r2SCAN meta-GGA gives TbMnSi [P4/nmm] a shear elastic modulus of 64 GPa and a Young's modulus E of 153 GPa.
DD-RSH-CAM with spin-orbit coupling predicts that strontium dialuminate [C2/c] has a calculated band gap of 8.05 eV. Experiment gives SrAl4O7 (C2/c) an optical gap of 5.11 eV (powder, doped with 15% Dy3+, combustion synthesis, UV absorption).
r2SCAN meta-GGA predicts that SrZn [Cmcm] has a shear elastic modulus of 10 GPa and a Young's modulus E of 26 GPa.
r2SCAN+rVV10 gives beta-molybdenum monoboride (111) a γ_surf of 2.98 J m⁻².
r2SCAN's bands fitted to HSE06's (with spin-orbit coupling) predicts that CuAlTe2 [I-42d] (temperature: 600, bands: hse06, doping: 19) has a band gap E_g used in the calculation (HSE06 including spin–orbit interaction, overlap counted as negative) of 2.05 eV.
HSE06+D3 gives CuPt-ordered Ga0.5Al0.5As [R3m] (remark: without LO-TO splitting) a maximum zone-center phonon frequency (no LO-TO splitting) of 383 cm^-1.
r2SCAN meta-GGA predicts that magnesium selenite [R-3] has a shear elastic modulus of 36 GPa and a Young's modulus E of 93 GPa.
r2SCAN+rVV10 gives SrLaTe2 [R-3m] an intermediate-to-maximum principal plasma frequency ratio of 1, a solar absorptance of a flat surface of 68 %, a luminous transmittance in daylight (10 nm film) of 83 %, a quasi-static Q_LSPR (−ε_1/ε_2) at 1064 nm of 1.40, a R(1064 nm) of 60 % and a polarised reflectance contrast ΔR at 1064 nm of 1 points.
r2SCAN+U predicts that YbCuW2O8 [P2/c] has a formation energy per atom of -2.33 eV per atom.
phonons alone in r2SCAN, at 300 K predicts that InHf4N3 [R3m] has an electron λ_mfp (300 K, r2SCAN) of 6.5 nm.
r2SCAN meta-GGA gives ZnScGaO4 [P4_122] a compression modulus of 179 GPa.
r2SCAN+rVV10 gives TaW [Cmmm] a magnetization M of 0.00 μB per atom.
r2SCAN meta-GGA predicts that strontium germanate [P2_1/c] has a volume per atom of 14.8 Å³/atom. In the lab, SrGeO3 (C2/c) shows a volume of 15.91 Å³/atom (293 K, diffraction).
the bands' velocities (r2SCAN, with PBEsol's spin-orbit correction) gives WRh6Sn [P4/mmm] a bare plasma frequency from the r2SCAN functional, after any correction for spin-orbit effects of 4.30 eV.
strained cells' stresses (r2SCAN+rVV10) predicts that lithium antimonide [P6_3/mmc] has a longitudinal modulus M passed to AMSET of 65 GPa.
phonons alone in r2SCAN, at 300 K gives Li4Pd3Cu2 [P-1] an electron mean free path λ at room temperature (r2SCAN, with any SOC correction) of 21.2 nm and a phonon-limited electrical resistivity at room temperature (r2SCAN, including any spin-orbit correction) of 7.71 μΩ cm.
DFT (PBEsol) predicts that Ca3YZn4 [P4/mmm] (compare: mixture) has a volume calculated with the PBEsol functional of 23.10 Å³/atom and an E_form at the PBEsol level of -0.250 eV per atom.
PBE0 predicts that CaNb2O4 [Pbcm] has a calculated band gap of 2.77 eV.
HSE06 hybrid DFT predicts that ordered AgGaSe1.5S0.5 [C2] has a magnetization M of 0.00 μB per atom.
r2SCAN+rVV10 predicts that SmAl3Br12 (10-12) [P3_121] has a γ_surf of 0.18 J m⁻².
r2SCAN meta-GGA predicts that CsHoZnTe3 [Cmcm] has a lattice contribution to the thermal conductivity at room temperature, maximized over direction (Boltzmann equation, r2SCAN functional) of 1.50 W m-1 K-1.
DFT-LDA predicts that Y5N4 (0001) [P-3m1] has a γ_surf of 1.15 J m⁻².
r2SCAN+rVV10 gives LiSn4Se5 [I4/m] a transparency bandwidth above the lowest plasmon energy of 0.00 eV, a bandwidth of hyperbolic dispersion of 0.01 eV, a C*_ab of 3, a CIE 1976 lightness (L*) of 79, a CIELAB red–green component of -2 and a b* value of -3.
r2SCAN+rVV10 predicts that barium monosilicide [Cmcm] has a formation energy per atom of -0.56 eV per atom. In the lab, it shows a formation enthalpy of -100 kJ/mol, or -0.519 eV per atom (give or take 0.03, by Knudsen effusion).
r2SCANh predicts that ZnIn2SnP4 [I-4] has a calculated direct band gap of 1.58 eV, a bandgap calculated with spin–orbit coupling (SOC) of 1.56 eV, a crystallographic density D_x of 4.65 g cm⁻³ and an E_hull (compound itself excluded from the hull) of 4 meV per atom.
r2SCAN meta-GGA gives ScTiSb [P4/nmm] a crystallographic density D_x of 5.66 g cm⁻³, an E_hull (compound itself excluded from the hull) of -17 meV per atom, a cohesive energy of 4.57 eV per atom and a density of states at the Fermi level of 0.73 per eV per atom.
r2SCAN+rVV10 gives In2TeS4 [I4/m] a crystallographic density D_x of 4.51 g cm⁻³, an E_hull (compound itself excluded from the hull) of 48 meV per atom and a cohesive energy of 3.38 eV per atom.
r2SCAN meta-GGA gives the (001) surface of Sr2CaWO6 [P21/c] a γ_surf of 1.11 J m⁻².
Boltzmann equation in the hybrid HSE06 gives rock-salt magnesium telluride an average fractional linewidth Γ/ω at room temperature from the HSE06 phonon BTE of 9.00 %.
r2SCAN meta-GGA predicts that Fe2Ni3 [I4/mmm] has a maximum local moment m_max of 2.96 Bohr magnetons, a J_s of 1.64 T, an absolute DOS spin polarization at E_F of 55 % and a FM stabilisation energy against the most favourable competing order of 31 meV per magnetic atom. As measured, Fe0.4Ni0.6 (alloy, Fm-3m) has a saturation moment per atom of 1.5 μB (magnetisation).
r2SCAN meta-GGA gives CaCu3S3 [R-3] a crystallographic density D_x of 4.34 g cm⁻³, an E_hull (compound itself excluded from the hull) of 33 meV per atom, a cohesive energy of 4.09 eV per atom and a density of states at the Fermi level of 0.60 per eV per atom.
r2SCAN+rVV10, harmonic predicts that CuHg2AlTe4 [I-4] (element: Hg) has a frequency of the lowest-lying optic mode at the Brillouin-zone centre (r²SCAN, imaginary taken as negative) of 26 cm^-1, a largest vibrational wavenumber at the Brillouin-zone centre (r2SCAN, LO shift omitted) of 314 cm^-1, a DFT (r2SCAN) frequency of the lowest-lying period-doubling lattice mode (imaginary taken as negative) of 22 cm^-1, a largest imaginary phonon frequency (r2SCAN, given as negative, 0 if none) of 0 cm^-1, an ω_max (r2SCAN) of 322 cm^-1 and an average phonon frequency (r2SCAN) of 122 cm^-1.